Simulation summary

Compound  Symmetry  Case  Method  Remark  Result  lab value
trigonal TiPt2Se3Te3  P3m1  -  HSE06+D3(BJ)  -  enthalpy of formation -0.58 eV per atom  -
orthorhombic RbScGaF7  Amm2  uniaxial [001] strain of -2.4%  HSE06  -  calculated minimum direct energy gap 7.314 eV; E_strain 2.732 meV/atom; uniaxial stress (tension positive) -2.183 GPa  -
rhombohedral Sn  R-3m  -  PBEsol  -  bulk elastic modulus 55 GPa  Sn (tetragonal, I41/amd): bulk modulus 58 GPa (298 K)
orthorhombic SrLuF5  Immm  -  HSE06  -  calculated electronic band gap 8.27 eV  -
cubic ordered Al0.75Ga0.25  Pm-3m  -  HSE06  -  average band velocity magnitude at EF 14.18 10⁵ m/s; Voigt–Reuss–Hill shear modulus 11.21 GPa; VRH Young's modulus 31.99 GPa; stiffness matrix element C11 81.15 GPa; stiffness matrix element C12 69.26 GPa; stiffness matrix element C44 17.10 GPa  -
cubic NbMnNiAl  F-43m  -  HSE06  doubtful: a missing or small moment may come from starting with too little spin, or none  enthalpy of formation 0.05 eV per atom  -
trigonal MgZn2O3  P-3m1  -  PBEsol  -  Voigt–Reuss–Hill shear modulus 82.37 GPa; VRH Young's modulus 214.1 GPa; stiffness matrix element C11 301.5 GPa; stiffness matrix element C12 119.4 GPa; stiffness matrix element C13 111.6 GPa  -
hexagonal BaMg6Ag4  P-6m2  +2.25% shear deformation between [11-20] and [0001]  MACE-MPA-0 (machine-learned potential)  -  E_strain 0.873 meV/atom; shear stress component 0.534 GPa  -
trigonal TiRuAl3  P3m1  -  MS-PBEl  -  electronic density of states near the Fermi level (within about 0.2 eV) 0.440 states/eV per atom  -
monoclinic C2H4As4  Cc  -  rVV10  -  mass density 3.392 g/cc; average nearest-neighbor distance ⟨dNN⟩ 1.567 Å; lattice parameter along the a axis 6.251 Å; lattice constant b 15.11 Å; unit cell dimension c 6.842 Å; angle between the a and c axes of the conventional cell 96.76 °  -
orthorhombic La2Mn2O5  Pbam  +4.5% shear deformation between [001] and [010]  PBEsol+DMFT  -  max. long-lived d moment (PM state) 4.613 μB; max. d-shell μ_inst 4.657 μB  -
tetragonal Ag8Tl  I4/mmm  -  PBEsol  doubtful: the k-mesh, or the interpolation on it, may be too coarse  electronic density of states near the Fermi level (within about 0.2 eV) 0.273 states/eV per atom  -
rhombohedral K2BaSnI6  R3  under an applied pressure of 1 GPa  HSE06  -  calculated minimum direct energy gap 3.656 eV  -
orthorhombic ordered Ba0.25Ca0.75O  Cmmm  under an applied pressure of 4.5 GPa  HSE06  -  V/N 15.1 Å^3/atom  -
ZrSn2S6  P-31m  -  vdW-DF2  without LO-TO splitting  highest Γ-point phonon frequency 296 1/cm  -
TlBiS  C2/m  -  MS1  -  electronic density of states near the Fermi level (within about 0.2 eV) 0.364 states/eV per atom  -
tetragonal CdGa2GeAs4  I-42m  -  r²SCAN  -  V/N 24.0 Å^3/atom  -
calcite-type NiCO3  -  ε = +2% along [1-100], all other strain components zero  PBEsol  not the ground state  reciprocal of the direction-averaged inverse hole effective mass 1.864 m_0; largest local magnetic moment (spin contribution) 1.595 μB; E_strain 2.900 meV/atom; uniaxial stress (tension positive) 5.798 GPa  NiCO3 (R-3c): ordered moment 1.9 μB (for Ni, at 4.5 K, by neutron diffraction, on a powder)
monoclinic Pb6S2SeTe3  C2/m  biaxially strained by -0.75% in the (001) plane  r²SCAN  -  lattice parameter along the a axis 7.648 Å; lattice constant b 13.24 Å; unit cell dimension c 7.740 Å; mass density 7.939 g/cc; average nearest-neighbor distance ⟨dNN⟩ 3.073 Å; minimum distance from Pb to its nearest neighbors 3.020 Å  -
wurtzite InAs  -  ε = +3% along [0001], all other strain components zero  PBE0  doubtful: the result may have an error that comes from the set-up or the analysis  E_strain 7.914 meV/atom; uniaxial stress (tension positive) 3.892 GPa  -
PbSiP2  I-42d  -  HSE06  -  calculated electronic band gap 0.29 eV  -
hexagonal Nb3Ni2  P63/mmc  using the Nb3Pt2 cell parameters  LDA  -  electronic density of states near the Fermi level (within about 0.2 eV) 1.453 states/eV per atom  -
Sc4RhAu2Ga  R-3m  at 1.5 GPa  PET-MAD-S 1.6 (machine-learned potential)  -  V/N 18.3 Å^3/atom  -
monoclinic ordered In1.25Ga0.25Al0.5NSb  Pm  -  PBEsol  -  V/N 22.0 Å^3/atom  -